{"compound": "Gd3O3Sb", "space_group": "C2/m", "method": "r2SCAN", "remark": "without LO-TO splitting", "maximum zone-center phonon frequency (no LO-TO splitting) [1/cm]": 522}
{"compound": "Ni2Co3O8", "space_group": "P-1", "method": "r2SCAN+U", "remark": "without LO-TO splitting", "maximum zone-center phonon frequency (no LO-TO splitting) [1/cm]": 709}
{"compound": "Ta2O5 (tantalum oxide)", "space_group": "C2", "method": "r2SCAN", "remark": "has imaginary modes; without LO-TO splitting", "maximum zone-center phonon frequency (no LO-TO splitting) [1/cm]": 779}
{"compound": "CsAuC2 (cesium gold carbide)", "space_group": "P4/mmm", "method": "r2SCAN", "remark": "without LO-TO splitting", "maximum zone-center phonon frequency (no LO-TO splitting) [1/cm]": 2021, "expt.": "highest zone-centre phonon 1993 cm⁻¹ (powder, Raman)"}
{"compound": "Ba5Te4Se", "space_group": "Immm", "method": "r2SCAN+rVV10", "remark": "without LO-TO splitting", "maximum zone-center phonon frequency (no LO-TO splitting) [1/cm]": 133}
{"compound": "InO7P2Rb", "space_group": "P21/c", "method": "r2SCAN", "remark": "without LO-TO splitting", "maximum zone-center phonon frequency (no LO-TO splitting) [1/cm]": 1244}
{"compound": "CaMoN3", "space_group": "C2/m", "method": "r2SCAN", "remark": "without LO-TO splitting", "maximum zone-center phonon frequency (no LO-TO splitting) [1/cm]": 991}
{"compound": "BaZn2O3 (barium zinc oxide)", "space_group": "Immm", "method": "r2SCAN", "remark": "without LO-TO splitting", "maximum zone-center phonon frequency (no LO-TO splitting) [1/cm]": 552}
{"compound": "Cs3SbO4", "space_group": "Pnma", "method": "r2SCAN+rVV10", "remark": "without LO-TO splitting", "maximum zone-center phonon frequency (no LO-TO splitting) [1/cm]": 729}
{"compound": "EuFe2P2 (europium iron phosphide)", "space_group": "I4/mmm", "method": "r2SCAN", "remark": "without LO-TO splitting", "maximum zone-center phonon frequency (no LO-TO splitting) [1/cm]": 371}
{"compound": "CaAuAs", "space_group": "P63/mmc", "method": "r2SCAN", "remark": "without LO-TO splitting", "maximum zone-center phonon frequency (no LO-TO splitting) [1/cm]": 229}
{"compound": "Sn4SeS5", "space_group": "C2/m", "method": "r2SCAN+rVV10", "remark": "without LO-TO splitting", "maximum zone-center phonon frequency (no LO-TO splitting) [1/cm]": 287}
{"compound": "GeRhS", "space_group": "P21", "method": "r2SCAN", "remark": "without LO-TO splitting", "maximum zone-center phonon frequency (no LO-TO splitting) [1/cm]": 398}
{"compound": "EuK3O8P2", "space_group": "P21/m", "method": "r2SCAN", "remark": "without LO-TO splitting", "maximum zone-center phonon frequency (no LO-TO splitting) [1/cm]": 1096}
{"compound": "In2STe3Zn", "space_group": "P1", "method": "r2SCAN+rVV10", "remark": "without LO-TO splitting", "maximum zone-center phonon frequency (no LO-TO splitting) [1/cm]": 288}
{"compound": "HfO8P2Sr", "space_group": "C2/m", "method": "r2SCAN", "remark": "has imaginary modes; without LO-TO splitting", "maximum zone-center phonon frequency (no LO-TO splitting) [1/cm]": 1209}